DFT results

1. trigonal ordered Ga0.5In0.5N (space group P-3m1): HSE06+D3 mean atomic volume 12.9 A^3/atom
2. orthorhombic CHf3In (space group Cmcm): r2SCAN meta-GGA density of states within about 0.2 eV of the Fermi energy 0.490 states/eV per atom
3. tetragonal AgAl2CuS4 (space group I-42m): DFT (PBEsol) mean atomic volume 19.3 A^3/atom
4. monoclinic C6H2F4O2 (space group P21/c), under 1.5 GPa: mBEEF (remark: doubtful) hole effective mass (harmonic mean over directions) 6.393 m_0
5. orthorhombic Hg2Mn3Se4Te (space group Imm2): DFT (PBEsol) net magnetization 1.47 μB per atom
6. cubic CuTi3 (space group Pm-3m): vdW-DF-cx mean atomic volume 15.1 A^3/atom; vs experimental value: CuTi3 (P4/mmm): volume 15.53 Å³/atom (diffraction)
7. C4H10N4O2 (space group P-1), at 4 GPa: DFT-LDA computed smallest direct gap 4.626 eV
8. tetragonal Ge2MnPtSr (space group I-4m2): MACE-MPA-0 (machine-learned potential) bulk modulus 78 GPa
9. orthorhombic B4CoFe2La2Pt (space group C222), +1.5% strain along [001], no Poisson relaxation: HSE06 hybrid DFT computed E_gap 0.00 eV
10. orthorhombic Bi3Sc4Te (space group Cmmm): PET-OMat-S (machine-learned potential) bulk modulus 58 GPa
11. tetragonal Br5ClCs2Sn (space group I4mm): DFT (PBEsol) mean atomic volume 34.5 A^3/atom
12. NaGaHfTe4 (space group Cm): HISS computed smallest direct gap 1.125 eV
13. monoclinic NbO5V (space group Cc), under uniaxial strain of +2% in the [010] direction: LAK (remark: doubtful) conduction-band effective mass 1.96 m_0
14. tetragonal Nb3Ta4W (space group P4/mmm): DFT (PBEsol) density of states within about 0.2 eV of the Fermi energy 1.220 states/eV per atom
15. trigonal CsF6LiZr (space group P312), +3% biaxial strain parallel to (0001): r2SCAN meta-GGA hole effective mass (harmonic mean over directions) 2.846 m_0, strain energy 4.416 meV per atom, mean in-plane stress (negative in compression) 1.455 GPa
16. monoclinic GeH2I2 (space group C2/m): r2SCAN+rVV10 mean atomic volume 27.8 A^3/atom
17. SrMoO3 (space group Imma), +1.5% uniaxial strain along [001], other dimensions held: HSE06 hybrid DFT strain energy 2.655 meV per atom, uniaxial stress (tension positive) 4.485 GPa
18. CuInSTe (space group R3m): DFT (PBEsol) density of states within about 0.2 eV of the Fermi energy 0.275 states/eV per atom, arithmetic mean of the Voigt and Reuss shear moduli 15.25 GPa, polycrystalline Young's modulus (Hill) 42.14 GPa, single-crystal elastic constant C11 81.23 GPa, single-crystal elastic constant C12 56.38 GPa, single-crystal elastic constant C13 40.73 GPa
19. Hf2N2Se (space group Immm): optB86b-vdW E_f -1.77 eV per atom
20. tetragonal ordered Hf0.2Zr0.8Zn (space group P4/mmm), under uniaxial strain of -1.6% in the [100] direction: DFT (PBEsol) density of states within about 0.2 eV of the Fermi energy 0.275 states/eV per atom, strain energy 1.135 meV per atom, uniaxial stress (tension positive) -1.271 GPa
21. orthorhombic O3PbZr, +3% equibiaxial strain in (001), other strain components zero: r2SCAN+rVV10 conduction-band effective mass 0.37 m_0
22. tetragonal O10Si3Sr4 (space group I4/mmm): rigid-ion Morse (force field) bulk modulus 172 GPa
23. trigonal Ba2CaS3 (space group P-3m1): DFT (PBEsol) computed E_gap 1.93 eV
24. orthorhombic CoNi5 (space group Cmmm): SevenNet-l3i5 (machine-learned potential) arithmetic mean of the Voigt and Reuss shear moduli 97.42 GPa, polycrystalline Young's modulus (Hill) 256.2 GPa, ν_VRH 0.315, longitudinal acoustic velocity (polycrystalline average) 6.320 km s⁻¹, polycrystalline transverse sound velocity 3.286 km s⁻¹, Debye temperature (elastic) 495.2 K